First-principles data

Y4Hf3 [I4/mmm, no. 139]
functional: PBEsol
average volume per atom: 26.2 Å³ per atom

In5AlAs2P4 [P1, no. 1]
functional: r2SCAN
average volume per atom: 25.6 Å³ per atom

Cs4TlCl5 [I4]
functional: r2SCAN
average volume per atom: 41.1 Å³ per atom

AgAu3In [C2/c, no. 15]
functional: PBEsol
average volume per atom: 17.7 Å³ per atom

TaNbNi [Fmmm, no. 69]
functional: PBEsol
average volume per atom: 15.2 Å³ per atom

Ti12ZnSn3 [Im-3m, no. 229]
functional: MACE-MPA-0 (machine-learned potential)
average volume per atom: 17.5 Å³ per atom

Sc5Ru4Au [P4/mmm, no. 123]
functional: PBEsol
average volume per atom: 16.4 Å³ per atom

CrIr2 [Cmcm, no. 63]
functional: PBEsol
average volume per atom: 13.1 Å³ per atom

RhPt3Sb8 [R-3, no. 148]
functional: PET-OMat-S (machine-learned potential)
average volume per atom: 23.1 Å³ per atom

HfCoSi [Pnma, no. 62]
functional: SevenNet-0 (machine-learned potential)
average volume per atom: 14.5 Å³ per atom

Au3Ag3Al2 [P-62m]
functional: EAM (force field)
average volume per atom: 17.4 Å³ per atom

CoNi2Al2 [I4/mmm, no. 139]
functional: EAM (force field)
remark: doubtful: it relaxed to a cell whose proportions differ from the given one's by over 8%
average volume per atom: 10.8 Å³ per atom

InSbSSe2 [P3m1, no. 156]
functional: r²SCAN+D3(BJ)
average volume per atom: 25.3 Å³ per atom

TiVAl2 [P4/mmm, no. 123]
functional: r2SCAN
average volume per atom: 15.0 Å³ per atom

Sr2PtLi [Cm, no. 8]
functional: PET-OMat-S (machine-learned potential)
average volume per atom: 32.8 Å³ per atom

TiNb2C [P6_3/mmc, no. 194]
functional: PBEsol
average volume per atom: 14.7 Å³ per atom

B2PSb [R3m]
functional: r²SCAN-L
average volume per atom: 14.9 Å³ per atom

InGa2Al2P3Sb2 [C2]
functional: SevenNet-0+D3(BJ) (machine-learned potential)
average volume per atom: 24.2 Å³ per atom

ZrTaNi4Si4 [Cmmm, no. 65]
functional: r2SCAN
average volume per atom: 13.1 Å³ per atom

TiSe2 [R-3m, no. 166]
functional: optB88-vdW
average volume per atom: 23.7 Å³ per atom
measured: TiSe2 (P-3m1): volume = 21.60 Å³/atom (diffraction)

CoPd2Pt [R3m, no. 160]
functional: PET-OMat-S (machine-learned potential)
average volume per atom: 14.4 Å³ per atom

NbP [P2_1/m, no. 11]
functional: PBEsol
average volume per atom: 14.9 Å³ per atom

Ti4Nb4Rh [I4/mmm]
functional: PET-MAD-S 1.6 (machine-learned potential)
average volume per atom: 16.9 Å³ per atom

SrCoNiP2 [I-4m2, no. 119]
functional: MACE-MPA-0 (machine-learned potential)
average volume per atom: 17.0 Å³ per atom

ScAsS4 [I-4]
functional: PBEsol
remark: doubtful: it relaxed to a cell whose proportions differ from the given one's by over 8%
average volume per atom: 23.4 Å³ per atom

Rb2SiH5F [I4mm, no. 107]
functional: HSE06
average volume per atom: 15.6 Å³ per atom

TlCl3 [C2/m, no. 12]
functional: PET-OMat-S+D3(BJ) (machine-learned potential)
average volume per atom: 28.4 Å³ per atom

SrAl4Ga2 [Pmm2, no. 25]
functional: r2SCAN
average volume per atom: 21.3 Å³ per atom

Sc4CNO2 [I4/mmm, no. 139]
functional: r2SCAN
average volume per atom: 11.5 Å³ per atom

V9Se8 [P1, no. 1]
functional: MACE-MPA-0 (machine-learned potential)
average volume per atom: 17.1 Å³ per atom

Pd4AuSnAs2 [Immm, no. 71]
functional: r2SCAN
remark: doubtful: it relaxed to a cell whose proportions differ from the given one's by over 8%
average volume per atom: 17.3 Å³ per atom

Ga2Al3P4As [Imm2, no. 44]
functional: HSE06
average volume per atom: 20.8 Å³ per atom